Calculated properties

Task: estimate the PBE result for Zn2SeTe (space group R3m, No. 160).
Answer: calculated lowest direct bandgap 0.474 eV
In the lab, ZnSe0.5Te0.5 (alloy, F-43m) shows a band gap of 2.12 eV.

Task: estimate the AM05 result for rock-salt ZrN (space group Fm-3m).
Answer: V/N 11.9 A^3/atom
As measured, it has a volume of 11.99 Å³/atom (diffraction).

Q: What does PBEsol give for Mg2AgCd (space group Fm-3m, No. 225) (at 8 GPa)?
A: The V/N is 17.1 A^3/atom.

Task: estimate the PET-OMAD-S (machine-learned potential) result for NaAgSc2Te4 (space group P4/mmm).
Answer: wavenumber of the lowest-lying optical phonon at the Brillouin zone centre (negative if imaginary) -50.87 cm⁻¹

Q: What does PBEsol give for L12 Pt3In (space group Pm-3m, No. 221)?
A: The average DOS within approximately ±0.2 eV of the Fermi level is 0.741 states/eV per atom and the mean carrier speed at the Fermi energy is 3.975 10⁵ m/s.

Q: What does PBEsol give for LaRhGe3 (space group I4mm, No. 107) (+1.5% biaxial strain in the (110) plane)?
A: The calculated Eg is 0.00 eV.
In the lab, unstrained LaRhGe3 (I4mm) shows a band gap of 0 eV (a metal, no gap).

Task: estimate the LDA result for InGa2AlO6 (space group R3, No. 146) (-1.5% uniaxial strain along [1-100]).
Answer: V/N 9.8 A^3/atom

Q: What does PBEsol give for InAlP2 (space group P3m1, No. 156) (+3% uniaxial strain along [1-100])?
A: The mh* (harmonic average over directions) is 0.257 mₑ, the E_strained − E_unstrained is 6.311 meV atom⁻¹ and the uniaxial stress (tension positive) is 3.068 GPa.